Calculated properties

Q: What does PET-OMAD-S (machine-learned potential) give for InGaSe2 [I222] (+0.75% biaxial strain in the (001) plane)?
A: The volume per atom is 24.6 Å^3/atom.

Task: estimate the PET-MAD-S 1.6 (machine-learned potential) result for ZnSe2 [P63/mmc, no. 194] (remark: doubtful: it includes the strain energy of another functional's geometry).
Answer: energy relative to the pyrite phase 339.2 meV atom⁻¹

Task: estimate the SCAN result for Al2PAs [R3m].
Answer: harmonic mean of the directional hole effective masses 0.296 m₀

Task: estimate the LDA result for ordered Sn0.625Si0.375 [P1, no. 1] (-0.8% equibiaxial strain in (001)).
Answer: volume per atom 24.7 Å^3/atom

Task: estimate the SevenNet-0 (machine-learned potential) result for LiInSn2O6 [R3, no. 146].
Answer: frequency of the lowest Γ-point optical mode (negative values denote imaginary frequencies) 130.8 cm⁻¹

Task: estimate the PBEsol result for Ag3CuSn4 [P-3m1, no. 164].
Answer: volume per atom 21.3 Å^3/atom

Experimentally, HfS2 (P-3m1) has a highest zone-centre phonon of 336 cm⁻¹ (single crystal, Raman scattering).
Task: estimate the optB88-vdW result for HfS2 [Pa-3, no. 205] (remark: without LO-TO splitting).
Answer: highest Γ-point phonon frequency 352 cm⁻¹

Q: What does PBE give for Sn2CSi [P3m1, no. 156]?
A: The ΔHf is 0.68 eV/atom.

Task: estimate the SevenNet-l3i5+D3(BJ) (machine-learned potential) result for ordered Ga0.75Al0.25Te0.125Se0.875 [P3m1, no. 156].
Answer: ΔHf -0.54 eV/atom

Q: What does LDA give for ordered Hf0.5Ti0.5O2 [P21212, no. 18]?
A: The volume per atom is 10.8 Å^3/atom.

When MgZn2O3 (alloy, P63mc) is measured, the band gap is 3.99 eV (film, optical transmission).
Task: estimate the vdW-DF result for MgZn2O3 [Imm2, no. 44] (uniaxial ε_[010] = +2%, ε⊥ = 0).
Answer: calculated band-gap energy 1.74 eV

Task: estimate the PBE result for TiWRu2 [Pmma, no. 51].
Answer: ΔHf -0.29 eV/atom

Q: What does PET-OMAD-S+D3(BJ) (machine-learned potential) give for K4Li2AsP [Amm2] (+3% biaxial strain in the (001) plane)?
A: The volume per atom is 27.7 Å^3/atom.

Q: What does PBEsol give for TiN?
A: The electronic density of states near the Fermi level (within about 0.2 eV) is 0.403 states/eV per atom and the average vF is 7.319 10⁵ m/s.

Q: What does PBEsol give for Ta2O5 [Pmm2, no. 25] (+3% [010] uniaxial strain)?
A: The first-shell O bond distance (max.) is 2.130 Å and the strain averaged over the two transverse directions is -0.564 %.

Task: estimate the PBE result for alpha-Al2O3 [R-3c, no. 167] (-1.2% equibiaxial strain in (0001)) (remark: doubtful).
Answer: harmonic mean of the directional hole effective masses 1.323 m₀